First-principles data

Experimentally, PuGa2 (P6/mmm) has a = 4.248, c = 4.12 Å and a density of 9.77 g/cm³ (AlB2 type, X-ray). PBEsol predicts that PuGa2 (P6/mmm) has a lattice constant a of 4.512 Å, a lattice constant c of 3.259 Å, a density of 11.09 g/cm³, a mean distance to the nearest neighbour of 2.761 Å and a mean distance from Ga to its 3 nearest neighbours of 2.605 Å. HSE06+D3 gives a 2D sheet of SrH2S2 a lattice constant a of 4.654 Å and a height between the outermost atoms of 5.394 Å. HSE06 predicts that HgZnS2 (Cm) has a lattice constant a of 13.27 Å, a lattice constant b of 3.987 Å, a lattice constant c of 6.983 Å, a density of 6.017 g/cm³, a mean distance to the nearest neighbour of 2.404 Å and a β of the conventional cell of 99.58 °. r²SCAN predicts that MgZr2In (P4/mmm) has a lattice constant a of 4.428 Å, a lattice constant c of 4.451 Å, a density of 6.117 g/cm³, a mean distance to the nearest neighbour of 3.131 Å and a mean distance from Zr to its 12 nearest neighbours of 3.137 Å. PBEsol predicts that MnPd2Ge (Cmcm) has a lattice constant a of 3.151 Å, a lattice constant b of 10.38 Å, a lattice constant c of 7.228 Å, a density of 9.564 g/cm³, a mean distance to the nearest neighbour of 2.538 Å and a mean distance from Ge to its 11 nearest neighbours of 2.702 Å. HSE06 predicts that BeMg2SSe2 (Imm2) has a lattice constant a of 3.866 Å, a lattice constant b of 3.915 Å, a lattice constant c of 17.24 Å, a density of 3.152 g/cm³, a mean distance to the nearest neighbour of 2.371 Å and a mean distance from Mg to its 4 nearest neighbours of 2.510 Å. In the lab, CrB4 (Pnnm) shows a = 4.747, b = 5.48, c = 2.868 Å (single crystal, single-crystal X-ray diffraction, on the paper's own axes) and a density of 4.25 g/cm³ (orthorhombic). r²SCAN gives CrB4 (Pnnm) a lattice constant a of 4.711 Å, a lattice constant b of 5.452 Å, a lattice constant c of 2.848 Å, a density of 4.324 g/cm³, a mean distance to the nearest neighbour of 1.788 Å and a mean distance from Cr to its 12 nearest neighbours of 2.169 Å. r²SCAN predicts that AgPSe (Pnma) has a lattice constant a of 12.41 Å, a lattice constant b of 3.651 Å, a lattice constant c of 6.014 Å, a density of 5.308 g/cm³, a mean distance to the nearest neighbour of 2.291 Å and a mean distance from P to its 4 nearest neighbours of 2.319 Å. HSE06 gives MgCdSe2 (I-42d) a lattice constant a of 6.037 Å, a lattice constant c of 12.11 Å, a density of 4.435 g/cm³, a mean distance to the nearest neighbour of 2.595 Å and a mean distance from Mg to its 4 nearest neighbours of 2.573 Å. In experiments on GeO2 (P42/mnm), a = 4.396 Å (298 K, X-ray powder diffraction) and the density is 6.239 g/cm³ (tetragonal, 298 K). r²SCAN predicts that rutile GeO2 (P4_2/mnm) has a lattice constant a of 4.414 Å, a lattice constant c of 2.878 Å, a density of 6.197 g/cm³, a mean distance to the nearest neighbour of 1.881 Å and a mean distance from Ge to its 6 nearest neighbours of 1.891 Å. r²SCAN gives Hf2NiCu3Al2 (P3m1) a lattice constant a of 4.150 Å, a lattice constant c of 7.892 Å, a density of 9.317 g/cm³, a mean distance to the nearest neighbour of 2.515 Å and a mean distance from Al to its 6 nearest neighbours of 2.492 Å. r²SCAN gives LaIrPdSb2 (P4/nmm) a lattice constant a of 4.635 Å, a lattice constant c of 10.43 Å, a density of 10.09 g/cm³, a mean distance to the nearest neighbour of 2.798 Å and a mean distance from Ir to its 5 nearest neighbours of 2.613 Å. PBEsol gives AuRhS2 (P2/c) a lattice constant a of 6.756 Å, a lattice constant b of 3.527 Å, a lattice constant c of 6.111 Å, a density of 8.396 g/cm³, a mean distance to the nearest neighbour of 2.314 Å and a β of the conventional cell of 98.61 °. Experiment gives MgGeO3 (ilmenite, R-3) a density of 4.97 g/cm³. r²SCAN predicts that CaIrO3-type MgGeO3 has a lattice constant a of 2.810 Å, a lattice constant b of 9.335 Å, a lattice constant c of 6.931 Å, a density of 5.294 g/cm³, a mean distance to the nearest neighbour of 1.930 Å and a mean distance from Ge to its 6 nearest neighbours of 1.908 Å. r²SCAN gives Ti2In2N (R-3m) a lattice constant a of 3.128 Å, a lattice constant c of 29.18 Å, a density of 6.840 g/cm³, a mean distance to the nearest neighbour of 2.401 Å and a mean distance from In to its 10 nearest neighbours of 3.050 Å. r²SCAN predicts that Nb4PdIn (Cmmm) has a lattice constant a of 3.467 Å, a lattice constant b of 14.05 Å, a lattice constant c of 4.397 Å, a density of 9.192 g/cm³, a mean distance to the nearest neighbour of 2.800 Å and a mean distance from Nb to its 14 nearest neighbours of 3.040 Å. HSE06 predicts that Sc3InS6 (R3) has a lattice constant a of 6.494 Å, a lattice constant c of 17.57 Å, a density of 3.432 g/cm³, a mean distance to the nearest neighbour of 2.553 Å and a mean distance from S to its 4 nearest neighbours of 2.598 Å. Experimentally, YCuO2 (P63/mmc) has a = 3.522, c = 11.42 Å (powder). HSE06 gives 2H-YCuO2 a lattice constant a of 3.522 Å, a lattice constant c of 11.41 Å, a density of 4.997 g/cm³, a mean distance to the nearest neighbour of 1.938 Å and a mean distance from Cu to its 2 nearest neighbours of 1.825 Å. r²SCAN gives WPt2Pd2 (C2/m) a lattice constant a of 8.753 Å, a lattice constant b of 3.881 Å, a lattice constant c of 6.175 Å, a density of 17.35 g/cm³, a mean distance to the nearest neighbour of 2.714 Å and a β of the conventional cell of 134.1 °. r²SCAN predicts that CdZr3 (I4/mmm) has a lattice constant a of 4.381 Å, a lattice constant c of 9.225 Å, a density of 7.240 g/cm³, a mean distance to the nearest neighbour of 3.098 Å and a mean distance from Cd to its 12 nearest neighbours of 3.153 Å. r2SCAN+rVV10 gives a 2D sheet of CrSCl (bilayer, 180° twist, Cl on top of Cl) a lattice constant a of 3.420 Å, a mean distance to the nearest neighbour of 2.379 Å, a height between the outermost atoms of 8.595 Å and a spacing of the two layers' centres of 5.861 Å. r²SCAN gives PdCu4Au2 (P-4m2) a lattice constant a of 3.743 Å, a lattice constant c of 7.389 Å, a density of 12.10 g/cm³, a mean distance to the nearest neighbour of 2.568 Å and a mean distance from Cu to its 8 nearest neighbours of 2.622 Å. Experiment gives EuFCl (P4/nmm) a = 4.118 Å (PbFCl type). PBEsol predicts that EuFCl (P4/nmm) has a lattice constant a of 4.010 Å, a lattice constant c of 6.903 Å, a density of 6.176 g/cm³, a mean distance to the nearest neighbour of 2.646 Å and a mean distance from F to its 4 nearest neighbours of 2.471 Å.